formula & symmetry & system & method & mean atomic volume [A^3/atom] & lab value \\
\hline
stannite Cu2ZnGeSe4 & I-42m & -1% biaxial strain in the (100) plane & SevenNet-0+D3(BJ) (machine-learned potential) & 21.5 & unstrained Cu2ZnGeSe4 (I-42m): volume = 21.73 Å³/atom (diffraction) \\